DFT results

- ordered Zr₀.₅Ti₀.₅Se₂ (P2₁/m): PW91 (remark: doubtful: it includes the strain energy of another functional's geometry) E_form -1.1 eV atom⁻¹
- ordered AlP₀.₂₅As₀.₇₅ (Pmm2): DFT (PBEsol) a 3.985 angstrom, b 7.971 angstrom, c lattice constant 5.622 angstrom, mass density 3.382 g/cm3, mean nearest-neighbor separation 2.419 angstrom, distance from phosphorus to the closest atom in its first coordination shell 2.382 angstrom
- SrMgSe₂ (P4/mmm): r2SCAN+rVV10 atomic volume 26 Å3/atom
- Nb₄FeP (P4/mcc): DFT (PBE) atomic volume 16 Å3/atom
- PbSiN₂ (P3m1), -1% biaxial strain in the (0001) plane: PBE+rVV10L reciprocal of the direction-averaged inverse hole effective mass 0.409 m₀
- InAlPSb (R3m), +1% biaxial strain in the (0001) plane: DFT (PBE) calculated band gap Eg 0.0 eV
- cubic strontium titanate, -1.5% biaxial strain in the (111) plane: DFT (PBEsol) reciprocal of the direction-averaged inverse hole effective mass 1.109 m₀, strain energy 6.721 meV per atom, average in-plane normal stress (+ tensile, − compressive) -5.882 GPa
- NaSnNbBiO₆ (F-43m): r2SCAN meta-GGA density of states within about 0.2 eV of the Fermi energy 0.168 states/eV per atom
- FeB (iron monoboride) (Cmcm): DFT (PBE) atomic volume 8 Å3/atom; vs measured: FeB (Pnma): volume 8.23 Å³/atom (300 K, diffraction)
- WSSe, two-dimensional (2D) nanosheet, +0.8% biaxial strain in its plane: LAK (remark: doubtful) ionization potential 5.2 eV
- Ru7Pt (P4/mmm): PET-OMat-S (machine-learned potential) lowest Γ-point phonon frequency excluding acoustic modes (imaginary reported as negative) -206.4 1/cm
- In₂CO (P-6m2): SevenNet-l3i5 (machine-learned potential) lowest Γ-point phonon frequency excluding acoustic modes (imaginary reported as negative) 109.7 1/cm
- NbCrCN (P3m1): WC density of states within about 0.2 eV of the Fermi energy 0.233 states/eV per atom, avg. Fermi velocity vF 2.588 10⁵ m/s
- CrMnAs₂ (Pnnm): SevenNet-l3i5 (machine-learned potential) lowest Γ-point phonon frequency excluding acoustic modes (imaginary reported as negative) -69.95 1/cm
- hexagonal iron selenide: DFT (PBE) (remark: doubtful) resistivity–mean free path product in the basal plane 11.59 10⁻¹⁶ Ω m²
- Mg₂ZnO₃ (P-3m1), +2% biaxial strain in the (0001) plane, other dimensions held: PET-OMAD-S (machine-learned potential) strain energy 8.160 meV per atom, average in-plane normal stress (+ tensile, − compressive) 5.555 GPa
- TiMo3Ru4 (Cmmm): BLYP density of states within about 0.2 eV of the Fermi energy 0.624 states/eV per atom
- MnCo₇ (Cmm2): DFT (PBE) density of states within about 0.2 eV of the Fermi energy 1.164 states/eV per atom, spin polarisation of the electronic states near the Fermi level -30.21 %, maximum local spin moment 2.703 μ_B
- 2H-copper indium oxide, +1.6% biaxial strain in the (11-20) plane, other dimensions held: DFT (PBEsol) strain energy 7.255 meV per atom, average in-plane normal stress (+ tensile, − compressive) 5.396 GPa
- ZrCl₄ (zirconium tetrachloride) (P2/c), +2.4% uniaxial strain along [100], other dimensions held: PBE+D3(BJ) lowest Γ-point phonon frequency excluding acoustic modes (imaginary reported as negative) 36.73 1/cm, mean high-frequency relative permittivity 3.287, polarization-averaged long-wavelength refractive index 1.813
- 10H-SiC (P3m1): PBE+D3(BJ) calculated band gap Eg 2.0 eV; vs measured: SiC (4H, P63mc): band gap 3.26 eV (300 K)
- Mn₄Fe₂B (Fd-3m): DFT (PBE) maximum local spin moment 2.170 μ_B
- MnP-type vanadium arsenide (Pnma), +1% biaxial strain in the (010) plane: MACE-MPA-0 (machine-learned potential) atomic volume 15 Å3/atom
- SnGeSi₂O₈ (Immm), at 12 GPa: mBJ CBM effective mass 0.39 m₀
- moganite (silica), -1% uniaxial strain along [001]: non-SCC DFTB (tight binding) atomic volume 12 Å3/atom; vs measured: unstrained SiO2 (C2/c): volume 12.67 Å³/atom (298 K, diffraction)
- ScInGa2O6 (R3), +1.6% biaxial strain in the (0001) plane: DFT (PBE) ε⊥ (normal to the (0001) plane) -1.340 %
- NaCrP₂S₇ (C2): DFT (PBE) (remark: doubtful) reciprocal of the direction-averaged inverse hole effective mass 3.295 m₀
- Co₂Al₅ (C2/m), +0.8% biaxial strain in the (100) plane: DFT-LDA atomic volume 13 Å3/atom; vs measured: unstrained Co2Al5 (P63/mmc): volume 13.67 Å³/atom (diffraction)
- ordered Cd₀.₅Hg₀.₅Te (P-4m2), +2% uniaxial strain along [100]: PET-MAD-S 1.6 (machine-learned potential) atomic volume 36 Å3/atom
- Ga₃P₂As (Imm2): MACE-MPA-0 (machine-learned potential) atomic volume 22 Å3/atom
- CaNi₂Ge₂ (I4/mmm): PET-OMat-S (machine-learned potential) atomic volume 17 Å3/atom
- YInB₂N₄ (Cm): PET-OMat-S (machine-learned potential) (remark: without LO-TO splitting) highest phonon wavenumber at q = 0 (without LO–TO splitting) 1256 1/cm